Simulation summary

Crystal	Space group	Theory	Remark	Formation energy per atom [eV/atom]	experiment
FeIr2Rh	I-4m2	DFT-PBEsol	-	-0.05	-
CuAu	P6/mmm	SOGGA	-	0.16	CuAu (P4/mmm): formation enthalpy = -0.093 eV/atom (320 K)
CaY3	P-6m2	PET-OMAD-S (machine-learned potential)	-	0.04	-
Na3AuSe2	R-3c	DFT-r2SCAN	-	-1.03	-
Zn2PbSiN4	Pm	PET-OMAD-S (machine-learned potential)	-	-0.08	-
aluminum phosphide	P42/mnm	MS2	doubtful: it includes the strain energy of another functional's geometry	-0.69	AlP (F-43m): formation enthalpy = -0.863 eV/atom (298 K)
Ta4Al2CN	P-3m1	DFT (LDA)	-	-0.71	-
Sr2MgZn	P4/mmm	SCAN	-	-0.12	-
Ba3Y	P4/mmm	DFT-r2SCAN	-	0.18	-
CsAlC2S6	R-3	PET-OMat-S (machine-learned potential)	-	-0.26	-
ordered GaP0.2As0.6Sb0.2	Imm2	PET-OMat-S (machine-learned potential)	-	-0.28	-
CaY2SbN	P4/mmm	DFT (LDA)	doubtful: it includes the strain energy of another functional's geometry	-1.26	-
Ba2PbSrO4	P4/mmm	DFT-r2SCAN	-	-2.38	-
PbSi2CGe2	Imm2	optB88-vdW	-	0.44	-
Mo3S2Se3Te	Cm	optB88-vdW	doubtful: it includes the strain energy of another functional's geometry	-0.71	-
YHSe2	Pmn21	rVV10	-	-1.15	-
chalcopyrite magnesium silicon arsenide	-	DFT-HSE06	-	-0.41	-
BaPdHgGa	R3m	WC	-	-0.63	-
α-Sr2VO4	I4/mmm	RPA@r2SCAN	-	-3.00	-
CdI2-type silicon disulfide	-	r2SCAN+D4	-	-0.71	SiS2 (Ibam): formation enthalpy = -250.6 kJ/mol (298 K)
CrFeCoPb	F-43m	RPA@PBEsol	doubtful: it includes the strain energy of another functional's geometry	0.44	-
GaAlTeSSe	P1	r2SCAN+D3(BJ)	-	-0.76	-
Li2AcBSe2S2	Fmm2	DFT-PBEsol	-	-1.28	-
Cs2KAl3Bi3H3	R3	DFT (LDA)	-	-0.37	-